{"formula": "Ti2NbTa2C5", "sg": "R-3m", "case": "neutral Ti vacancy, 40-atom cell", "xc": "DFT-r2SCAN", "near-Fermi-level density of states (DOS, window half-width ≈ 0.4 eV) [states/eV per atom]": 0.263}
{"formula": "Co7Ge", "sg": "Pmm2", "case": "neutral Co-on-Ge antisite, 32-atom cell, Ge-rich", "xc": "DFT-r2SCAN", "ΔE_f [eV]": 0.0}
{"formula": "VPd₃Te₈", "sg": "No. 12", "case": "point defect P(Te) (site 1 of 3), site fraction 1/24", "xc": "MACE-MPA-0 (machine-learned potential)", "remark": "not the ground state", "substitutional energy [eV]": 0.7}
{"formula": "MgRuO4", "case": "(001) film, about 10 Å thick (on the ordered crystal's own axes)", "xc": "BLYP", "E_vac − E_F [eV]": 5.6}
{"formula": "LaPt", "sg": "No. 63", "xc": "DFT-r2SCAN", "unit-cell parameter a [Å]": 3.989, "lattice constant b [Å]": 11.18, "c-axis length [Å]": 4.535, "density [g cm⁻³]": 10.97, "avg. NN distance r_NN [Å]": 3.051, "shortest interatomic contact [Å]": 3.051, "experiment": "a = 3.974, b = 11.037, c = 4.558 Å (on the paper's own axes)"}
{"formula": "Cu₂Sb₃", "sg": "No. 167", "case": "(101̄1) facet, t_film = 5.6 Å", "xc": "DFT-HSE06", "calculated E_gap [eV]": 0.0}
{"formula": "WMo₃P₆As₂", "sg": "No. 8", "case": "point defect Se(P) (site 2 of 6), site fraction 1/18", "xc": "DFT-HSE06", "near-Fermi-level density of states (DOS, window half-width ≈ 0.4 eV) [states/eV per atom]": 0.096}
{"formula": "ordered InAs₀.₄Sb₀.₆", "sg": "No. 12", "xc": "DFT-PBEsol", "unit-cell parameter a [Å]": 7.092, "lattice constant b [Å]": 4.094, "c-axis length [Å]": 17.71}
{"formula": "SrAl₄O₇", "sg": "No. 15", "case": "point defect Ag(Sr), site fraction 1/4", "xc": "WC", "remark": "doubtful: it includes the strain energy of another functional's geometry", "substitutional energy [eV]": 8.2}
{"formula": "MgRh₂Si", "sg": "No. 225", "case": "(110) facet, t_film = 6.3 Å", "xc": "DFT-PBEsol", "near-Fermi-level density of states (DOS, window half-width ≈ 0.2 eV) [states/eV per atom]": 0.499}
{"formula": "SnGeSc₄Te₈", "sg": "No. 21", "xc": "rSCAN", "remark": "doubtful: it includes the strain energy of another functional's geometry", "E_form [eV/atom]": -1.0}
{"formula": "Zr₃CoSi₃", "sg": "No. 12", "case": "point defect Mo(Zr) (7-fold site), site fraction 1/18", "xc": "DFT-r2SCAN", "unit-cell parameter a [Å]": 9.907, "lattice constant b [Å]": 3.829, "c-axis length [Å]": 12.77, "average distance from the dopant site to its 7 nearest neighbors [Å]": 2.742, "per-atom volume change ΔV/V_0 [%]": -1.169}
{"formula": "Ba₄Zn₂In", "sg": "No. 166", "xc": "r2SCAN+SOC", "remark": "doubtful: it includes the strain energy of another functional's geometry", "E_form [eV/atom]": -0.2}
{"formula": "GeS₂", "sg": "No. 43", "xc": "TPSS", "remark": "doubtful: it includes the strain energy of another functional's geometry", "E_form [eV/atom]": -0.3, "experiment": "GeS2 (P21/c): formation enthalpy = -0.431 eV per atom (at 298 K, by fluorine bomb calorimetry)"}
{"formula": "Pt₂Pd₁₂CdAg", "sg": "No. 139", "xc": "DFT-r2SCAN", "V/N [A^3/atom]": 15}
{"formula": "UCuAs₂", "sg": "No. 129", "case": "point defect Ni(Cu), site fraction 1/8", "xc": "DFT-PBEsol", "near-Fermi-level density of states (DOS, window half-width ≈ 0.4 eV) [states/eV per atom]": 1.517, "spin polarization near the Fermi level [%]": 74.12, "net spin magnetisation per cell [μ_B]": 16.49, "largest on-site spin moment [μ_B]": 1.833}